First-principles data

Q: What does r2SCANh give for tetragonal strontium tungsten oxide?
A: The static dielectric constant ε_0 is 8.5.
Measurements on it find a static permittivity of 8.6 (powder, microwave permittivity measurement).

Q: What does HSE06+D3 give for lithium manganese(II) phosphate (space group Pnma) (remark: D3 may have made this false)?
A: The static dielectric constant ε_0 is 9.3.

Task: estimate the DFT-PBE result for rhombohedral potassium iodate (space group R3m).
Answer: static dielectric constant ε_0 9.3
Experiment gives KIO3 (P1) a static permittivity of 16.85 (298 K, at 2 MHz).

Task: estimate the DFT-PBEsol result for perovskite potassium zinc trifluoride.
Answer: static dielectric constant ε_0 9.9
As measured, KZnF3 (Pm-3m) has a static permittivity of 8.6 (single crystal, infrared reflectivity at room temperature).

Q: What does r2SCAN0 give for BaNd2ZnO5 (space group I4/mcm)?
A: The static dielectric constant ε_0 is 22.2.
Experiment gives it a static permittivity of 22.6 (ceramic, microwave frequency).

Task: estimate the r2SCAN0 result for zinc-blende InP (space group F-43m).
Answer: static dielectric constant ε_0 11.3
When InP (F-43m) is measured, the static permittivity is 12.4 (cubic).

Q: What does r2SCAN+D3 give for LiBaF3 (space group Pm-3m)?
A: The static dielectric constant ε_0 is 12.2.
In the lab, it shows a static permittivity of 11.71 (cubic).

Q: What does r2SCANh give for zinc-blende ZnS (space group F-43m)?
A: The static dielectric constant ε_0 is 8.3.
In the lab, it shows a static permittivity of 8.6 (β, 300 K).

Q: What does DFT-PBE give for monocalcium gallate (space group Pna21)?
A: The static dielectric constant ε_0 is 12.3.
Experimentally, CaGa2O4 (phase not stated) has a static permittivity of 10.6 (ceramic, at microwave frequency, sintered at 1275 C).

Q: What does hybrid DFT (HSE06) give for lawrencite (FeCl2) (space group R-3m)?
A: The static dielectric constant ε_0 is 5.6.

Task: estimate the DFT (LDA) result for lithium fluoride.
Answer: static dielectric constant ε_0 8.2
In the lab, LiF (Fm-3m) shows a static permittivity of 9 (cubic).

Q: What does HSEsol give for cubic nickel monoxide?
A: The static dielectric constant ε_0 is 11.8.
As measured, NiO (Fm-3m) has a static permittivity of 11.9 (single crystal, 298 K, dielectric measurement).

Task: estimate the revPBE+D3 result for TbMnO3 (space group Pnma).
Answer: static dielectric constant ε_0 22.2
Experiment gives it a static permittivity of 15.91 (single crystal, along a, 5 K, infrared reflectivity).

Q: What does PBE0 give for scheelite-type barium tungsten oxide (space group I41/a)?
A: The static dielectric constant ε_0 is 8.9.
Experimentally, it has a static permittivity of 8.2 (ceramic, microwave frequency, sintered).

Q: What does r2SCAN+D3 give for α-stannous sulfide?
A: The static dielectric constant ε_0 is 27.0.
In experiments on SnS (Pnma), the static permittivity is 32 (orthorhombic, distorted NaCl).

Q: What does PBE0 give for barium gadolinium niobate double perovskite (space group I4/m)?
A: The static dielectric constant ε_0 is 49.2.
Experimentally, it has a static permittivity of 40 (Hakki-Coleman resonator).

Task: estimate the revPBE result for scheelite lithium gadolinium tetrafluoride.
Answer: static dielectric constant ε_0 9.7

Q: What does HSEsol give for B2 thallous bromide?
A: The static dielectric constant ε_0 is 55.9.
Experiment gives it a static permittivity of 29.8 (table mostly at 300 K).

Q: What does revPBE+D3 give for α-caesium chloride?
A: The static dielectric constant ε_0 is 9.2.
Measurements on CsCl (Pm-3m) find a static permittivity of 7.03 (CsCl structure, 350 K).

Task: estimate the PBE+D3 result for gadolinium orthoaluminate perovskite.
Answer: static dielectric constant ε_0 20.2
Experimentally, GdAlO3 (Pnma) has a static permittivity of 19.5.

Task: estimate the revPBE+D3 result for NdScO3 (space group Pnma).
Answer: static dielectric constant ε_0 25.5
Experiment gives it a static permittivity of 27 (polycrystal, 298 K).

Q: What does B3LYP give for rock-salt rubidium bromide?
A: The static dielectric constant ε_0 is 5.5.
In experiments on it, the static permittivity is 4.7 (NaCl type).

Q: What does r2SCAN+U, with HSE06's ε∞ give for rutile manganous fluoride (space group P42/mnm)?
A: The static dielectric constant ε_0 is 7.3.

Q: What does DFT-PBEsol give for Ca3ZrSi2O9 (space group P21/c)?
A: The static dielectric constant ε_0 is 12.6.
In the lab, Ca3ZrSi2O9 (P21/c) shows a static permittivity of 10.6 (cuspidine, ceramic, microwave frequency).

Task: estimate the DFT (r2SCAN) result for ceria (CeO2) (space group Fm-3m).
Answer: static dielectric constant ε_0 28.5
Experimentally, it has a static permittivity of 26 (cubic).

Q: What does r2SCAN, with HSE06's ε∞ give for cobalt(II) niobate (space group Pbcn)?
A: The static dielectric constant ε_0 is 24.5.
Experiment gives it a static permittivity of 22 (ceramic, at 6.7 GHz).

Q: What does hybrid DFT (HSE06) give for phenacite-type lithium orthomolybdate?
A: The static dielectric constant ε_0 is 5.3.
When Li2MoO4 (R-3) is measured, the static permittivity is 5.61 (ceramic, microwave, cold sintered, 95.7% dense).

Task: estimate the hybrid DFT (HSE06) result for MnWO4 (space group P2/c).
Answer: static dielectric constant ε_0 15.6
Measurements on MnWO4 (P2/c) find a static permittivity of 19.3 (298 K, component 11, at 5 to 500 kHz).

Task: estimate the DFT-PBEsol result for aluminium antimonide.
Answer: static dielectric constant ε_0 13.2
In experiments on AlSb (F-43m), the static permittivity is 11 (300 K).

Task: estimate the HSEsol result for beryllonite (NaBePO4) (space group P21/c).
Answer: static dielectric constant ε_0 6.5

Task: estimate the PBE+U result for barium nickel tetrafluoride (space group Cmc21).
Answer: static dielectric constant ε_0 11.8

Task: estimate the hybrid DFT (HSE06) result for Sr(NO3)2 (space group Pa-3).
Answer: static dielectric constant ε_0 6.4
Experimentally, it has a static permittivity of 5.33 (292 K, at 200 kHz).